Computed values

1. monoclinic Hf₂Ti₃VN₆ [Cm]: r2SCAN meta-GGA volume 10.2 Å³ per atom
2. MgZnO2 [R-3m], -3% biaxial strain in the (0001) plane: rigid-ion Morse (force field) strain-induced change in total energy 20.88 meV/atom, avg. in-plane stress (+ = tension) -12.63 GPa
3. hexagonal CaCdGeP₂ [P6₃mc]: GGA-PBE lowest optical phonon frequency at Γ (imaginary shown as negative) 32.95 cm^-1
4. Ni4GaAl3 [P4/mmm]: PET-OMat-S (machine-learned potential) bulk modulus B 157 GPa
5. B2 MgTl: WC formation energy from the elements -0.09 eV/atom [experimental value: formation enthalpy -12 kcal/mol (298 K)]
6. rock-salt ZrN [Fm-3m], -1.5% biaxial strain in the (001) plane: RPBE volume 12.0 Å³ per atom [experimental value: unstrained ZrN (Fm-3m): volume 11.99 Å³/atom (diffraction)]
7. tetragonal GaSe [I4/mcm], -1.2% uniaxial strain along [110]: MACE-MPA-0 (machine-learned potential) volume 24.1 Å³ per atom [experimental value: unstrained GaSe (P63/mmc): volume 24.13 Å³/atom (diffraction)]
8. trigonal SnSSe [P-3m1], -2.4% biaxial strain in the (0001) plane: PBE+D3(BJ) (remark: doubtful) relative permittivity ε_r (electronic contribution, averaged over directions) 9.826
9. orthorhombic Sr₄In₂PN [Amm2], -2% uniaxial strain along [100]: GGA-PBE strain-induced change in total energy 2.093 meV/atom, tension-positive uniaxial stress -1.059 GPa
10. Ti4CN3 [Pm-3m]: GGA-PBEsol volume 9.4 Å³ per atom
11. CdTiO3 [R-3], on the lattice of MgTiO3: GGA-PBE ε(0) 15.6 [experimental value: unstrained CdTiO3 (R-3): static permittivity 20 (powder, along c, infrared reflectance)]
12. ZnSnO2 [P4mm]: PBE+D3(BJ) (remark: without LO-TO splitting) highest Γ-point phonon frequency 518 cm^-1
13. cubic ordered MgTe₀.₇₅Se₀.₂₅ [P-43m]: GGA-PBE formation energy from the elements -0.96 eV/atom
14. monoclinic Co₃PtNi₄Si₄ [Pm]: SevenNet-0 (machine-learned potential) bulk modulus B 190 GPa
15. InAl3Sb4 [Pmm2]: GGA-PBE hole effective mass (harmonic mean over directions) 0.119 m0
16. wurtzite CdS: GGA-PBEsol (remark: doubtful) ε(0) 9.6 [experimental value: static permittivity 9.53 (single crystal, SAW substrate)]